Simulation summary

r2SCAN+SOC run on rhombohedral Zn17La2 [R-3m] (remark: doubtful: it includes the strain energy of another functional's geometry) finished: heat of formation = -0.29 eV/atom; vs expt.: formation enthalpy -473 kJ/mol (give or take 0.036, at 298 K, by solution calorimetry in tin)